Simulation summary

Q: What does LDA give for a (11-20)-oriented wurtzite BN surface (5.1 Å thick film)?
A: The VBM depth below vacuum is 6.88 eV.

Task: estimate the HSE06@PBE result for the (11-20) surface of BeZn2S3 (P3m1) (5.5 Å film).
Answer: VBM depth below vacuum 6.99 eV

Q: What does SCAN give for a two-dimensional (2D) nanosheet of Bi2Se2Te?
A: The VBM depth below vacuum is 6.18 eV.

Q: What does PBE give for the (11-20) surface of CdHgSTe (R3m) (8.9 Å film)?
A: The VBM depth below vacuum is 5.42 eV.

Task: estimate the PBE result for a (100)-oriented HfTiO4 surface (Pmn2_1, orthorhombic) (3.9 Å thick film).
Answer: VBM depth below vacuum 7.42 eV

Task: estimate the PBEsol result for a (110)-oriented RbKBrI surface (P4/mmm, tetragonal) (14.1 Å thick film).
Answer: VBM depth below vacuum 5.80 eV

Q: What does LDA give for the (110) facet of hawleyite (CdS) (6.3 Å thick film)?
A: The VBM depth below vacuum is 6.13 eV.
When CdS (phase not stated) is measured, the ionisation energy is 6.7 eV (single crystal, (110) face, 1x1 surface).

Q: What does AM05 give for the (100) surface of stishovite (SiO2) (P42/mnm) (10.5 Å film)?
A: The VBM depth below vacuum is 8.50 eV.
In the lab, SiO2 (amorphous) shows an ionisation energy of 9.4 eV.

Q: What does PBEsol give for a sheet of GeS (remark: doubtful: it relaxed to a cell whose proportions differ from the given one's by over 8%)?
A: The VBM depth below vacuum is 4.96 eV.

Q: What does vdW-DF-cx give for a sheet of SnO (Pbcm) (1 layer)?
A: The VBM depth below vacuum is 4.86 eV.
As measured, SnO (P4/nmm) has an ionisation energy of 4.65 eV (film, p-type, measured in air, photoelectron spectroscopy in air).

Q: What does r2SCAN give for a two-dimensional (2D) nanosheet of HfTeS?
A: The VBM depth below vacuum is 5.50 eV.

Task: estimate the r2SCAN+D4 result for a two-dimensional (2D) nanosheet of Sb2Se3 (Pnma, orthorhombic) (1-layer).
Answer: VBM depth below vacuum 5.34 eV
In experiments on Sb2Se3 (orthorhombic, Pbnm setting, Pnma), the ionisation energy is 5.13 eV ((100) face, XPS valence band edge and secondary electron cut-off).

Q: What does PBE give for a (001)-oriented Ge surface (P4_32_12, tetragonal) (5.3 Å film with H-terminated surfaces)?
A: The VBM depth below vacuum is 5.21 eV.

Q: What does LDA give for a two-dimensional (2D) nanosheet of InSbSeTe2 (R3m, rhombohedral) (1-layer)?
A: The VBM depth below vacuum is 5.52 eV.

Q: What does PBEsol give for a (11-20)-oriented In4AlP5 surface (R3m, rhombohedral) (8.3 Å thick film)?
A: The VBM depth below vacuum is 5.37 eV.

Q: What does HSE06 give for a sheet of Bi3Sb3Se3Te5S (remark: doubtful)?
A: The VBM depth below vacuum is 5.37 eV.